Simulation summary

titanium tungsten oxide TiWO$_5$ [Pmn2$_1$], under biaxial strain of +1.6% in the (001) plane by HSE => theoretical lowest direct bandgap 3.499 eV
tetragonal GeO$_2$ by PBE0@PBE => theoretical lowest direct bandgap 3.693 eV [experiment: band gap 4.6 eV (rutile, single crystal, spectroscopic ellipsometry)]
chalcopyrite MgSiN2 [I-42d] by HSE06@PBE => theoretical lowest direct bandgap 4.976 eV [experiment: MgSiN2 (Pna21): smallest direct gap 6.35 eV (film, optical transmittance)]
cadmium tin zinc oxide CdSnZn$_2$O$_4$ [Imm2] by GGA-PBEsol => theoretical lowest direct bandgap 1.068 eV
Br2 Cl2 Na1 Sb1 [Pm], under biaxial strain of +2% in the (100) plane by PBE0@PBE => theoretical lowest direct bandgap 3.630 eV
ordered Mg$_{0.5}$Zn$_{0.5}$O [R$\bar{3}$m] by GGA-PBEsol => theoretical lowest direct bandgap 2.880 eV [experiment: Mg0.5Zn0.5O (alloy, P63mc): band gap 4.5 eV (film)]
RbKAs2F12 [P-1], +1.6% biaxial strain in the (001) plane by HSE06@PBE => theoretical lowest direct bandgap 7.764 eV
ordered Ge$_{0.125}$Si$_{0.875}$ [C2/m], under biaxial strain of +0.75% in the (010) plane by HSE06@PBE => theoretical lowest direct bandgap 1.178 eV
hexagonal ZnS, uniaxially strained by +2.25% along [0001] by GW (G₀W₀@PBEsol) => theoretical lowest direct bandgap 3.233 eV [experiment: unstrained ZnS (2H, P63mc): band gap 3.91 eV (2 K, gap at Gamma)]
h-BN [P6$_3$/mmc], uniaxially strained by +0.8% along [1$\bar{1}$00] by GW (G₀W₀@PBE) => theoretical lowest direct bandgap 5.070 eV [experiment: BN (hexagonal (layered), P63/mmc): smallest direct gap 6.42 eV (film, 300 K, photocurrent excitation spectroscopy)]
Hf1 O8 Si2 Sn1 [I$\bar{4}$m2], in the HfGeSi$_2$O$_8$ lattice by GGA-PBEsol => theoretical lowest direct bandgap 3.140 eV
O4 Si1 Ti1 [P$\bar{3}$m1], under 8 GPa pressure by GGA-PBE => theoretical lowest direct bandgap 3.391 eV
geikielite (MgTiO$_3$) by HSE03 => theoretical lowest direct bandgap 5.059 eV [experiment: band gap 3.7 eV (298 K)]
Sn5S2SeTe2 [I4mm] by GGA-PBE => theoretical lowest direct bandgap 0.324 eV
layered hexagonal AlN by HSE06@PBE => theoretical lowest direct bandgap 4.715 eV [experiment: AlN (F-43m): smallest direct gap 5.93 eV (film, spectroscopic ellipsometry)]
vacancy-ordered double perovskite Cs$_2$TeCl$_6$, uniaxially strained by -0.5% along [110] by HSE06@PBE => theoretical lowest direct bandgap 3.626 eV
tin cadmium oxide SnCdO$_2$ [Aem2], in the SnGeO$_2$ lattice by HSE06@PBE => theoretical lowest direct bandgap 2.568 eV
ordered MoS$_{1.5}$Te$_{0.5}$ [P3m1] by HSE06@PBE => theoretical lowest direct bandgap 1.257 eV
InGa2AlO6 [R3] by HSE => theoretical lowest direct bandgap 4.626 eV
potassium lanthanum tin oxide KLaSn$_2$O$_6$ [P4/mmm], under biaxial strain of -0.8% in the (100) plane by PBEsol+D3 => theoretical lowest direct bandgap 1.931 eV
cadmium thiogallate (CdGa$_2$S$_4$) by GGA-PBE => theoretical lowest direct bandgap 2.062 eV [experiment: smallest direct gap 3.25 eV (thiogallate, 300 K, forbidden transition, optical)]
ordered AlP$_{0.5}$As$_{0.5}$ [R3m], under 1 GPa pressure by HSE06@PBE => theoretical lowest direct bandgap 2.953 eV
zirconium sulfide ZrS$_2$ [P$\bar{3}$m1] by optB88-vdW => theoretical lowest direct bandgap 1.435 eV
aluminum oxide Al$_2$O$_3$ [R3m] by GW (G₀W₀@PBE) => theoretical lowest direct bandgap 6.359 eV [experiment: Al2O3 (sapphire, R-3c): band gap 9.0 eV]